First-principles data

Crystal; Symmetry; Case; Functional; Remark; Result; experiment
ordered Hf0.5Zr0.5O2; #2; -; DFT (r2SCAN); -; "Frohlich mass (hole) 3.0 m_e; Frohlich mass (electron) 1.9 m_e"; -
Cr(BF4)2; C2/c; at 300 K; r2SCAN+U; -; "frequency below which heat is carried in 100 nm grains (50%) 44 cm-1; frequency below which heat is carried in 100 nm grains (90%) 386 cm-1"; -
Li2Mg2Si4O11; #2; -; DFT (r2SCAN); -; "electron Frohlich coupling 2.71; electron polaron binding 197 meV; electron polaron mass 0.86 m_e; hole Frohlich coupling 13.2; mean longitudinal polar phonon 70 meV"; -
Pb2Ti4O9F2; #12; -; DFT (r2SCAN); -; "rms displacement along one axis at 0 K (Pb) 0.038 Å; rms displacement along one axis at 0 K (Ti) 0.039 Å; rms displacement along one axis at 0 K (O) 0.058 Å; rms displacement along one axis at 0 K (F) 0.064 Å"; -
PrOBr; P4/nmm; -; DFT (r2SCAN); -; "nearest neighbours (Pr–O) 2.37 Å; nearest neighbours (Pr–Br) 3.28 Å"; -
Ba2SiSe2S2; #11; -; r2SCAN and r2SCAN+rVV10; -; highest polar longitudinal frequency 547 cm-1; -
NiMnSe2; #164; temperature: 600 K; DFT (r2SCAN); -; "median free path (heat carriers) 3.4 nm; median speed (heat carriers) 2.3 km/s; median lifetime (heat carriers) 1.5 ps"; -
Ca2PtAlO6; P21/c; at 600 K; DFT (r2SCAN); -; "frequency below which heat is carried in 100 nm grains (50%) 88 cm-1; frequency below which heat is carried in 100 nm grains (90%) 214 cm-1"; -
CZTS (Cu2ZnSnS4); #112; -; DFT (r2SCAN); -; "largest longitudinal e 0.20 C/m²; largest longitudinal d 2.3 pC/N; largest shear d 4.6 pC/N; size of hydrostatic d 0.0 pC/N; largest longitudinal g 21.5 mV m/N; largest thickness coupling k2 0.3 %"; -
orthorhombic Cu3AsS4; -; -; DFT (r2SCAN); without LO-TO splitting; highest zone-center phonon frequency 348 cm⁻¹; -
Hf2Pd; #139; -; DFT (r2SCAN); -; highest phonon energy 22 meV; -
defect pyrochlore sodium antimonate; -; temperature: 300 K; DFT (r2SCAN); -; "median free path (heat carriers) 31 nm; median speed (heat carriers) 3.7 km/s; median lifetime (heat carriers) 8.8 ps"; -
BiTeSe; #12; -; r2SCAN+rVV10 and r2SCAN; -; "strongest infrared line 57 cm-1; strongest infrared line's intensity 431 km/mol; total infrared intensity 837 km/mol; highest polar longitudinal frequency 179 cm-1"; -
defect chalcopyrite CdGa2Te4; I-4; electrons; HSE06 + spin-orbit coupling; -; "highest power factor over relaxation time (with a coefficient of at least 100 microvolt per K, 300 K) 9.1 ×10¹⁰ W/(m K² s); highest power factor over relaxation time (with a coefficient of at least 100 microvolt per K, 600 K) 38 ×10¹⁰ W/(m K² s)"; -
As2Se2S; #12; -; HSE06 + spin-orbit coupling; -; "undoped Seebeck coefficient with scattering by density of states (600 K) -837 μV/K; undoped Seebeck coefficient with scattering by density of states (900 K) -584 μV/K"; -
ordered Sn0.25Ge0.75Se; #6; -; r2SCAN+rVV10 and r2SCAN; signs depend on the cell's orientation; "piezoelectric stress coefficient (e31) 0.15 C/m²; piezoelectric stress coefficient (e32) 0.15 C/m²; piezoelectric stress coefficient (e33) 0.38 C/m²; piezoelectric stress coefficient (e35) 0.00 C/m²"; -
LaPdSi; #109; -; DFT (r2SCAN); -; "plasma energy (a) 3.4 eV; plasma energy (c) 2.6 eV"; -
Ag2Te2S; C2/m; -; r2SCAN+rVV10; without LO-TO splitting; highest zone-center phonon frequency 308 cm⁻¹; -
FeNbTe3; P21/m; at 600 K; r2SCAN+rVV10; -; "median free path (heat carriers) 18 nm; median speed (heat carriers) 1.6 km/s; median lifetime (heat carriers) 10 ps"; -
Ca2Ni12P7; #174; -; DFT (r2SCAN); -; "nearest neighbours (Ni–P) 2.14 Å; nearest neighbours (Ca–P) 2.85 Å"; -
HfFeIrAl; F-43m; at 300 K; DFT (r2SCAN); -; "frequency below which heat is carried in 100 nm grains (50%) 95 cm-1; frequency below which heat is carried in 100 nm grains (90%) 174 cm-1"; -
La3RhO6; #148; -; DFT (r2SCAN); -; highest polar longitudinal frequency 576 cm-1; -
DyNi4As2; #136; -; DFT (r2SCAN); -; "resistivity at 300 K (a) 56 μΩ cm; resistivity at 300 K (c) 25 μΩ cm"; -
Ag8SF6; R-3; electrons; r2SCAN + spin-orbit coupling; The undoped crystal's own electrons and holes change the coefficient by 10 μV/K or more up to 10¹⁹ per cm³ at 600 K and up to 10¹⁹ at 900 K, and the second set's often at heavier doping and lower temperature too. Those values hang on the gap, and on giving electrons and holes the same relaxation time. r2SCAN usually makes a gap too narrow. HSE06 gives these bands a gap of 1.08 eV; "Seebeck coefficient at 600 K (doping 1e+18 per cm³) -189 μV/K; Seebeck coefficient at 600 K (doping 1e+19 per cm³) -226 μV/K; Seebeck coefficient at 600 K (doping 1e+20 per cm³) -108 μV/K"; -
β-indium monoselenide; -; temperature: 300 K; r2SCAN+rVV10; -; "lattice thermal conductivity 8.5 W/(m K); isotopically pure lattice thermal conductivity 8.7 W/(m K); lattice thermal conductivity in 100 nm grains 4.3 W/(m K); lattice thermal diffusivity 6.3 mm²/s; isochoric heat capacity 1.35 MJ/(m³ K); heat capacity weighted anharmonic linewidth percent of frequency 0.90"; InSe (R3m): thermal conductivity = 8.5 W/(m K) (in the basal plane, 295 K, beam-offset time-domain thermoreflectance)
BaSn(AsO4)2; #12; -; DFT (r2SCAN); without LO-TO splitting; highest zone-center phonon frequency 926 cm⁻¹; -
Hf4Al3; #191; -; PBEsol + spin-orbit coupling; -; phonon energy below which half of the resistivity at 77 K lies 13 meV; -
AlTaO4; I41md; -; DFT (r2SCAN); -; "rms displacement along one axis at 0 K (Al) 0.044 Å; rms displacement along one axis at 0 K (Ta) 0.027 Å; rms displacement along one axis at 0 K (O) 0.051 Å"; -
Al2(CN2)3; R-3c; -; DFT (r2SCAN); -; "mean phonon frequency (Al) 364 cm-1; mean phonon frequency (C) 903 cm-1; mean phonon frequency (N) 644 cm-1"; -
BaLa2O4; #227; electron carriers; HSE06 + spin-orbit coupling; -; "Seebeck coefficient at 600 K (doping 1e+18 per cm³) -500 μV/K; Seebeck coefficient at 600 K (doping 1e+19 per cm³) -305 μV/K; Seebeck coefficient at 600 K (doping 1e+20 per cm³) -138 μV/K; Seebeck coefficient at 600 K (doping 1e+21 per cm³) -76 μV/K"; -
ZnPtF6; #148; free holes; HSE06 + spin-orbit coupling; The holes are so heavy that they may hop rather than move in bands, which the calculation assumes; "Seebeck coefficient at 900 K (doping 1e+18 per cm³) 860 μV/K; Seebeck coefficient at 900 K (doping 1e+19 per cm³) 661 μV/K; Seebeck coefficient at 900 K (doping 1e+20 per cm³) 462 μV/K; Seebeck coefficient at 900 K (doping 1e+21 per cm³) 260 μV/K"; -
silver selenite (Ag2SeO3); #14; free holes; HSE06 + spin-orbit coupling; -; "Seebeck coefficient at 300 K (doping 1e+18 per cm³) 734 μV/K; Seebeck coefficient at 300 K (doping 1e+19 per cm³) 535 μV/K; Seebeck coefficient at 300 K (doping 1e+20 per cm³) 338 μV/K; Seebeck coefficient at 300 K (doping 1e+21 per cm³) 148 μV/K"; -